formula	space group	method	remark	result	experimental value
Y3CuCl3	Pm-3m	r2SCAN+rVV10	-	net magnetic moment μ 0.00 Bohr magnetons per atom	-
Hg6(PF6)Te4F3	P1	r2SCAN with independent particles and HSE06's gap, at long wavelengths	-	long-wavelength birefringence in the independent-particle approximation 0.130; static refractive index in the independent-particle approximation 2.00	-
Sm3CuSnS7	P63	r2SCAN	without LO-TO splitting	top zone-centre optical mode 384 cm^-1	-
theta-CuGa2	-	r2SCAN	-	volume 15.2 Å3/atom	volume = 15.59 Å³/atom (diffraction)
Ca2Ag2I	R-3m	r2SCAN+rVV10	-	width of the hyperbolic energy window 0.70 eV; chroma √(a*² + b*²) 15; CIE L* 75; red–green coordinate a* -1; b* 15; lowest principal plasma energy 1.94 eV	-
LiZnSiPN4	I-4	HSE06	-	calculated direct band gap 5.22 eV	-
NaIrH3	Pm-3m	phonons alone in PBEsol, at 300 K	-	electron λ_mfp(300 K) 95.0 nm	-
Pt2BeSi	Fm-3m	r2SCAN	-	formation enthalpy -0.46 eV atom⁻¹	-
Cs2NaSbF6	Fm-3m	r2SCAN	-	high-frequency dielectric constant ε_∞ (r2SCAN) 2.47	-
Cr2Se2BrCl	Pmm2	r2SCAN+rVV10, averaged at 300 K	-	average hole effective mass 0.40 m₀	-
Li2Ba2CeO5	C2/m	r2SCAN	-	isotropic average of the lattice thermal conductivity tensor at 300 K without isotopic disorder (phonon Boltzmann equation, r2SCAN meta-GGA) 3.65 W/(m·K); τ_4ph⁻¹/τ_tot⁻¹ for heat-carrying modes (r2SCAN-BTE, T = 300 K) 9 %	-
TlOCN	Ima2	r2SCAN	-	optical permittivity ε_opt 3.71	-